Computed values

r2SCAN run on YSc5Zn4 (P4/mmm, no. 123) finished: volume = 20.6 Å³/atom
r2SCAN run on ordered FeTe0.5S1.5 (Pm, no. 6) finished: volume = 19.1 Å³/atom
r2SCAN run on Sc2FeGa3 (P63/mmc, no. 194) finished: volume = 16.5 Å³/atom
r2SCAN+rVV10 run on C5H11O6P (P-1, no. 2) finished: volume = 8.7 Å³/atom; vs experiment: volume 9.09 Å³/atom (100 K, diffraction)